DFT results

Task: estimate the PBEsol result for PbHfSe3 in P-1, triclinic (remark: doubtful: differences from other cells or methods may come from unequal k-meshes, smearings or other settings).
Answer: lowest optical phonon frequency at Γ (imaginary shown as negative) 26.81 cm^-1

Task: estimate the LDA result for LuGaB2O6 in R-3.
Answer: longitudinal sound velocity v_l (polycrystalline) 7.155 km/s, v_t (polycrystal) 3.776 km/s and Θ_D (elastic) 590.3 K

Q: What does PBEsol+D3(BJ) give for ZnAl2Se4 in I-42m, tetragonal (under biaxial strain of -2% in the (110) plane)?
A: The calculated band-gap energy is 1.9 eV.
As measured, ZnAl2Se4 (I-4) has a band gap of 3.52 eV (at 13 K, by optical spectroscopy, on a single crystal).

Task: estimate the PBEsol on HSE06 bands+SOC result for TiPtSi in F-43m, cubic (under biaxial strain of +1% in the (110) plane).
Answer: directionally averaged hole mobility at 300 K 89.42 cm² V⁻¹ s⁻¹, average hole mobility in the strained plane at 300 K 61.09 cm² V⁻¹ s⁻¹ and hole mobility perpendicular to the strained plane at 300 K 146.1 cm² V⁻¹ s⁻¹

Q: What does MACE-MPA-0+D3(BJ) (machine-learned potential) give for Bi2Te3 in C2/m, monoclinic?
A: The Γ-point frequency of the computational cell's topmost phonon branch is 159.0 cm^-1.

Task: estimate the r2SCAN result for Ca2SnSb2 in Immm, orthorhombic.
Answer: average volume per atom 29 A^3/atom

Task: estimate the HISS result for V2CSn MAX phase.
Answer: C33 281.8 GPa, C44 95.53 GPa, VRH Poisson's ratio 0.237, longitudinal sound velocity v_l (polycrystalline) 5.551 km/s, v_t (polycrystal) 3.259 km/s and Θ_D (elastic) 456.2 K

Task: estimate the r2SCANh result for K5H4Cl in Immm.
Answer: calculated minimum direct energy gap 4.759 eV

Task: estimate the SevenNet-0+D3(BJ) (machine-learned potential) result for CaIn2O4 in P21/m.
Answer: formation enthalpy -2.0 eV atom⁻¹

Task: estimate the r2SCAN+D3(BJ) result for CsNa4CuO2Se in P4/mmm, tetragonal.
Answer: lowest optical phonon frequency at Γ (imaginary shown as negative) 35.60 cm^-1, orientationally averaged electronic relative permittivity ε_r,∞ 3.550 and orientationally averaged refractive index in the long-wavelength limit 1.884

Task: estimate the r2SCAN result for K2NiF6 in Fm-3m, cubic.
Answer: density 3.233 g/cm^3, mean nearest-neighbor separation 2.020 Å, cell length a 8.018 Å and ⟨d_NN⟩ (K site, 12-fold coordination) 2.843 Å
As measured, it has a = 8.11 Å (cubic).

Q: What does DD-r2SCANH give for BaMgS2O8 in P-3m1?
A: The calculated minimum direct energy gap is 10.08 eV.

Q: What does r2SCAN+rVV10 give for wolframite-type NiMoO4 in P2/c (-2% biaxial strain in the (010) plane) (remark: not the ground state)?
A: The magnetic moment is 0.3 μB per atom.

Task: estimate the HISS result for NbIrAgAl in F-43m.
Answer: bulk modulus B_0 214 GPa

Q: What does PBEsol give for Cs2CoS2F in P-3m1, trigonal (remark: doubtful)?
A: The orientationally averaged electronic relative permittivity ε_r,∞ is 9.548 and the orientationally averaged refractive index in the long-wavelength limit is 3.090.

Task: estimate the N12 result for InPS2Se2 in P1, triclinic (remark: doubtful: it includes the strain energy of another functional's geometry).
Answer: formation enthalpy -0.3 eV atom⁻¹